LAK predicts that ScSbO4 (space group I-4) has a computed band gap of 4.22 eV.
DFT (PBEsol) predicts that CdZn3Se3Te (space group Cm) (-1.2% uniaxial strain along [010]) has a lattice constant a of 15.45 Å, a lattice constant b of 4.068 Å, a lattice constant c of 7.194 Å, a density of 5.582 g/cm³, a mean distance to the nearest neighbour of 2.500 Å and a shortest distance from Se to its first shell of neighbours of 2.458 Å.
WC gives Sr2PbZrO6 (space group Fm-3m) (at 7.5 GPa) a computed band gap of 3.13 eV.
DFT (PBE) predicts that SiGeC4P8 (space group P-43m) has a density of 0.833 g/cm³, a mean distance to the nearest neighbour of 1.729 Å, a lattice constant a of 9.247 Å and a mean distance from the P site to its first shell of neighbours of 1.624 Å.
DFT (r2SCAN) gives Al4PAs2Sb (space group R3m) (+0.5% uniaxial strain along [0001]) a computed band gap of 0.69 eV.
DFT (PBEsol) gives MoPt2-type VPt2 (space group Immm) a formation energy of -0.58 eV per atom. Experimentally, it has a formation enthalpy of -111.6 kJ/mol (direct synthesis calorimetry at 1473 K).
PBE+U predicts that AgInMn2O6 (space group C2/c) has a computed gap between filled and empty bands at the mesh's k-points, which can be wider than the band gap (0 if under 0.1 eV) of 0.65 eV.
GLLB-SC predicts that a two-dimensional structure of Ga3TeSeS has a mean electron effective mass of 0.23 electron masses.
DFT (PBE) predicts that SnGeO4 (space group Pmn21) (+1.5% uniaxial strain along [100], other dimensions held) has a mean distance to the nearest neighbour of 1.970 Å, a shortest distance from Sn to its first shell of neighbours of 2.051 Å and a longest distance from Sn to its first shell of neighbours of 2.108 Å.
GFN1-xTB (tight binding) gives Si3C2 (space group Cm) a density of states within about 0.2 eV of the Fermi level of 0.217 states/eV per atom.
DFT (PBE) predicts that La2Ru3Fe3Si4 (space group P2/m) (-1.5% uniaxial strain along [010], other dimensions held) has a density of states within about 0.4 eV of the Fermi level of 0.830 states/eV per atom, a spin polarisation near the Fermi level of -43.63 %, a largest spin moment on one atom of 1.503 μB and a uniaxial stress, positive in tension of -3.667 GPa.
DFT (PBE) gives Pb2MgSeTe2 (space group P-3m1) a bulk modulus of 44 GPa.
rev-vdW-DF2 predicts that GeC (space group P-6m2) (remark: without LO-TO splitting) has a highest zone-center phonon frequency of 842 cm⁻¹.
DFT (PBEsol) gives AlNi (space group C2/m) (on the lattice of AlCu) a density of states within about 0.2 eV of the Fermi level of 0.442 states/eV per atom and a mean Fermi velocity of 5.071 10⁵ m/s.
DFT-LDA gives TlPbI2Br (space group P21/m) a hole mass (harmonic mean over directions) of 0.329 m_e.
DFT (PBE) gives Ca2PtZn (space group Amm2) (-0.8% uniaxial strain along [010]) a longest distance from Zn to its first shell of neighbours of 2.581 Å and a mean transverse strain of 0.247 %.
PBE0@PBE predicts that wurtzite ZnTe (space group P63mc) has a computed band gap of 2.64 eV. In the lab, ZnTe (P63mc) shows a band gap of 2.3 eV (nanostructure, micro-photoluminescence of single nanowires at room temperature).
DFT (PBEsol) gives wurtzite ZnO (-1.6% biaxial strain in the (0001) plane) a lowest optical phonon at the zone centre (negative if imaginary) of 84.36 cm⁻¹.
r2SCAN+rVV10 predicts that ScB3N4 (space group Imm2) (on the lattice of AlB3N4) has a density of states within about 0.2 eV of the Fermi level of 0.142 states/eV per atom.
DFT-LDA predicts that δ-WN (space group P-6m2) (+2% biaxial strain in the (0001) plane) (remark: without LO-TO splitting) has a highest zone-center phonon frequency of 492 cm⁻¹.
DFT (PBE) predicts that La2MoSbSe2 (space group P-4m2) (at 1 GPa) has a density of states within about 0.2 eV of the Fermi level of 0.798 states/eV per atom.
PBE+D3(BJ) predicts that cubic Na3SbSe4 (space group I-43m) (-1.2% biaxial strain in the (001) plane) has a volume of 24.4 Å³ per atom. As measured, unstrained Na3SbSe4 (I-43m) has a volume of 26.38 Å³/atom (diffraction).
DFT (PBE) gives ZrHfO4 (space group C2) a mean electron effective mass of 0.71 electron masses.
PET-MAD-S 1.6 (machine-learned potential) predicts that InGaN2 (space group R-3m) has a formation energy of -0.02 eV per atom.
DFT (PBEsol) predicts that LaYAl2O6 (space group P4/mmm) (+0.8% uniaxial strain along [001]) has a computed band gap of 3.00 eV.
DFT (PBEsol) predicts that Ta3SnS6 (space group P63/mcm) (-1.6% biaxial strain in the (11-20) plane) has a computed band gap of 0.00 eV.
MACE-MPA-0 (machine-learned potential) gives MoNbN2 (space group P-6m2) a volume of 10.5 Å³ per atom.
rev-vdW-DF2 predicts that SnWS2Se2 (space group P2/m) has a computed band gap of 0.00 eV.
DFT (PBEsol) predicts that MgZnSc4O8 (space group F-43m) has a volume of 11.8 Å³ per atom.
hybrid DFT (HSE06) gives GeSiO4 (space group Cmmm) a computed smallest direct gap of 4.686 eV.
revPBE+D3(BJ) gives Ga-II (space group I-43d) (-0.5% biaxial strain in the (111) plane) a computed band gap of 0.00 eV. Experimentally, unstrained Ga (Cmce) has a band gap of 0 eV (a metal, no gap).
DFT-LDA gives Ni2ZnGe (space group Fm-3m) a volume of 11.4 Å³ per atom.